First-principles data

Al2Fe3V (P-3m1) by DFT-r2SCAN → calculated band gap E_g 0.00 eV
OSc2Se2 (P21/c) by DFT-HSE06 → calculated band gap E_g 2.11 eV
ilmenite-type CuVO3 (R-3) by DFT-r2SCAN → calculated band gap E_g 0.71 eV
beta-MoO4Zn by DD-r²SCANH with spin-orbit coupling → calculated band gap E_g 3.96 eV [measured: band gap 3.22 eV (wolframite)]
Bi2Ga4GeSe (I-42m) by DFT-HSE06 → calculated band gap E_g 0.00 eV
ordered BeTe0.5Se0.5 (P-4m2) by r²SCAN+rVV10 → calculated band gap E_g 2.21 eV
CsF6LaSr (P-6) by PBE0 → calculated band gap E_g 9.53 eV
Rb2S4Te (P21/c) by DFT-HSE06 → calculated band gap E_g 2.55 eV
Cd2P2Se6 (R-3) by r²SCAN+rVV10 → calculated band gap E_g 1.64 eV [measured: band gap 2.29 eV]
LiNbB4 (P6/mmm) by DFT-r2SCAN → calculated band gap E_g 0.00 eV
MgO6V2 (P-1) by DFT-r2SCAN → calculated band gap E_g 2.63 eV
CsBrO4 (I41/amd) by DFT-HSE06 → calculated band gap E_g 5.61 eV
Br2Cd3ClSb (Pm) by r²SCAN+rVV10 → calculated band gap E_g 1.01 eV
CuPt-ordered GaAs0.5P0.5 by HSE06+D3 → calculated band gap E_g 1.97 eV [measured: GaAs0.5P0.5 (alloy, F-43m): band gap 2.0 eV (300 K)]
S2Sc (C2/m) by DFT-HSE06 → calculated band gap E_g 1.53 eV
kesterite-type Ag2GeS4Zn by DFT-HSE06 → calculated band gap E_g 2.15 eV [measured: Ag2GeS4Zn (phase not stated): band gap 2.5 eV (powder)]
GaSb3SnZn (I-42d) by r²SCAN+rVV10 → calculated band gap E_g 0.28 eV
Ge6N8Sr (Imm2) by DFT-r2SCAN → calculated band gap E_g 3.42 eV
Ca3PbS4 (Pmmm) by r²SCAN+rVV10 → calculated band gap E_g 2.13 eV
SrSnGeO5 (C2/c) by DFT-HSE06 → calculated band gap E_g 4.35 eV
BaCdGa4O8 (Imm2) by r²SCANh → calculated band gap E_g 3.89 eV
MoTe2 (P63/mmc), start: r²SCAN by GW (G0W0 from r²SCAN) → calculated band gap E_g 0.80 eV [measured: band gap 1.0 eV (2H, indirect, bulk)]
CdAlSbTe (R3m) by TASK → calculated band gap E_g 2.28 eV
Mg3Mo4Na2O16 (P1) by DFT-HSE06 → calculated band gap E_g 5.24 eV